DFT results

In experiments on undoped CaMoO4 (tetragonal scheelite, I41/a), the band gap is 3.79 eV (powder, UV-vis diffuse reflectance). With HSE06, we obtain for a substitutional Ta impurity at the Mo site in powellite (calcium molybdate) (site fraction 1/8) (remark: doubtful: the run may have ended in a false, metastable or unconverged electronic or spin state) a calculated widest band gap in the vicinity of the Fermi level of 4.207 eV, a calculated HOMO-LUMO gap of 0.000 eV and a largest local spin magnetic moment μ_spin of 0.162 Bohr magnetons.
With r2SCAN+rVV10, we obtain for a substitutional K impurity at the Ba site in Ba₂V₂O₇ (barium pyrovanadate) (#12) (site fraction 1/6) a total spin magnetic moment of the cell of 1 Bohr magnetons and a largest local spin magnetic moment μ_spin of 0.120 Bohr magnetons.
Calculations on a substitutional P impurity at the N site (next to 4 Hf, 1 Mo and 1 Ti) in Hf₂TiMoN₂ (#38) (site fraction 1/8) with PBEsol yield a substitution energy E_sub of 3.13 eV.
With r2SCAN, we obtain for a neutral Cu vacancy (site 2 of 3) in ZrCu9In2 (R-3m) (36-atom cell, from the pure elements) an E_form of 1.28 eV.
Calculations on BaIrSbO₆ (#149) with PBEsol yield a bulk elastic modulus of 94 GPa.
With HSE06, we obtain for a (001)-oriented Ca₄PdIn surface (#15) (film thickness 5.6 Å) a N(E) within ~0.2 eV of E_F of 0.553 states/eV per atom.
With PBEsol, we obtain for HfTa₂NbC₄ (#160) a N(E) within ~0.4 eV of E_F of 0.302 states/eV per atom.
Calculations on MoPt₂Ag (#123) with PBEsol yield a N(E) within ~0.2 eV of E_F of 0.546 states/eV per atom, an average Fermi velocity of 5.519 10⁵ m/s, a Voigt–Reuss–Hill shear modulus of 96.81 GPa, an isotropic Young's modulus in the Voigt–Reuss–Hill (VRH) scheme of 253.9 GPa, an elastic constant C11 of 411.6 GPa and an elastic constant C12 of 105.3 GPa.
With LDA, we obtain for a substitutional Si impurity at the Ga site (site 3 of 6) in Ga₆PAs₅ (#6) (site fraction 1/12) a calculated widest band gap in the vicinity of the Fermi level of 0.331 eV and a calculated HOMO-LUMO gap of 0.000 eV.
Calculations on V6SnGe (Pm-3) with r2SCAN yield a N(E) within ~0.4 eV of E_F of 1.251 states/eV per atom.
Calculations on GaAl₃N₃As (#156) with PBEsol yield a calculated bandgap energy of 0.00 eV.
With r2SCAN+rVV10, we obtain for the (100) surface of YIr3 (C2/m) (4.3 Å film) an E_vac − E_F of 4.38 eV.
With HSE03, we obtain for Be substituting for Pt in L12 Pt3Sn (Pm-3m) (4.17% Be) a N(E) within ~0.4 eV of E_F of 0.236 states/eV per atom.
Calculations on a neutral Ne interstitial in La2HfZrPt2 (C2/c) (24-atom cell, from the pure elements) with PET-MAD-S 1.6 (machine-learned potential) yield an E_form of 1.77 eV.
Calculations on a (010)-oriented Sr₂SnO₂S₂ surface (#12) (film thickness 3.8 Å) with PBEsol yield an ionization energy of 6.45 eV.
Calculations on Sr₂ZnGa₂ (#12) with MACE-MPA-0 (machine-learned potential) (remark: without LO-TO splitting) yield a highest phonon wavenumber at q = 0 (without LO–TO splitting) of 161 cm^-1.